crystal & symmetry & system & functional & remark & result & lab value \\
\hline
perovskite zinc metagermanate & Pnma & substitutional gallium impurity at the zinc site (Ga_{Zn}), 1 out of 8 & vdW-DF-cx+U & - & calculated width of the largest electronic gap close to EF 2.143 eV; calculated energy of the lowest unoccupied state relative to the highest occupied state 0.000 eV & - \\
ordered Mg₀.₇₅Hg₀.₂₅Se & P-43m & substitutional gallium impurity at the mercury site (Ga_{Hg}), 1 out of 4 & GGA-PBEsol & - & calculated width of the largest electronic gap close to EF 1.258 eV; calculated energy of the lowest unoccupied state relative to the highest occupied state 0.000 eV & - \\
In₄Ga₂Te₃Se₃ & Cm & - & HSE06+D3(BJ) & - & calculated width of the largest electronic gap close to EF 0.891 eV; calculated energy of the lowest unoccupied state relative to the highest occupied state 0.891 eV & - \\
chalcopyrite copper thiogallate & - & substitutional lead impurity at the gallium site (Pb_{Ga}), 1 out of 8 & HSE & doubtful: a missing or small moment may come from starting with too little spin, or none & calculated width of the largest electronic gap close to EF 1.156 eV; calculated energy of the lowest unoccupied state relative to the highest occupied state 0.000 eV & undoped CuGaS2 (chalcopyrite, I-42d): band gap = 2.4 eV \\
alpha-trimagnesium dinitride & - & substitutional gallium impurity at the magnesium site (Ga_{Mg}), 1 out of 24 & HSE & - & calculated width of the largest electronic gap close to EF 2.447 eV; calculated energy of the lowest unoccupied state relative to the highest occupied state 0.000 eV & undoped Mg3N2 (anti-bixbyite, Ia-3): band gap = 2.8 eV \\
HgZn₅S₆ & P3m1 & - & HSE & - & calculated width of the largest electronic gap close to EF 2.001 eV; calculated energy of the lowest unoccupied state relative to the highest occupied state 2.001 eV & - \\
Ga₇P₄Sb₃ & Cm & substitutional arsenic impurity at the antimony site (As_{Sb}) (site 1 of 3), 1 out of 9 & HSE & - & calculated width of the largest electronic gap close to EF 0.278 eV; calculated energy of the lowest unoccupied state relative to the highest occupied state 0.278 eV & - \\
delafossite AgInO2 & R-3m & Sb substituting for In, 25% Sb & DD-PBE0 & - & calculated width of the largest electronic gap close to EF 1.935 eV; calculated energy of the lowest unoccupied state relative to the highest occupied state 1.935 eV & undoped AgInO2 (R-3m): band gap = 2.0 eV \\
Sr₂Zr₃O₈ & C2/m & substitutional sulfur impurity at the oxygen site (S_{O}) (site 1 of 3), 1 out of 16 & HSE & - & calculated width of the largest electronic gap close to EF 4.742 eV; calculated energy of the lowest unoccupied state relative to the highest occupied state 4.742 eV & - \\
LiNbO3-type zinc metatitanate & - & - & LDA & - & calculated width of the largest electronic gap close to EF 2.855 eV; calculated energy of the lowest unoccupied state relative to the highest occupied state 2.855 eV & ZnTiO3 (R-3): band gap = 3.1 eV \\
BeAl₂SiN₄ & I-42m & substitutional zinc impurity at the aluminum site (Zn_{Al}), 1 out of 16 & DSH & - & calculated width of the largest electronic gap close to EF 3.659 eV; total spin magnetic moment of the cell 1 Bohr magnetons; maximum local spin moment 0.150 Bohr magnetons & - \\
ordered Mg₀.₇₅Zn₀.₂₅O & P-43m & neutral antisite zinc on the magnesium sublattice (Zn_{Mg}), 32 atoms per supercell & PBEsol+SOC & - & calculated width of the largest electronic gap close to EF 2.397 eV; calculated energy of the lowest unoccupied state relative to the highest occupied state 2.397 eV & - \\
silicon(IV) oxide (SiO₂) & P2₁2₁2₁ & substitutional beryllium impurity at the silicon site (Be_{Si}) (site 2 of 2), 6.25% Be-doped & MVS & - & calculated width of the largest electronic gap close to EF 5.970 eV; calculated energy of the lowest unoccupied state relative to the highest occupied state 0.421 eV & undoped SiO2 (amorphous, fused silica): band gap = 9.0 eV (298 K) \\
Ag₂HgSnSe₂Te₂ & C2 & - & HISS & - & calculated width of the largest electronic gap close to EF 0.765 eV; calculated energy of the lowest unoccupied state relative to the highest occupied state 0.765 eV & - \\
KIO2F2 & Pca21 & - & HSE & - & calculated width of the largest electronic gap close to EF 5.988 eV; calculated energy of the lowest unoccupied state relative to the highest occupied state 5.988 eV & - \\
trirutile MgBi₂O₆ & - & - & HSE & - & calculated width of the largest electronic gap close to EF 1.707 eV; calculated energy of the lowest unoccupied state relative to the highest occupied state 1.212 eV & band gap = 1.66 eV (trirutile, powder, UV-Vis diffuse reflectance) \\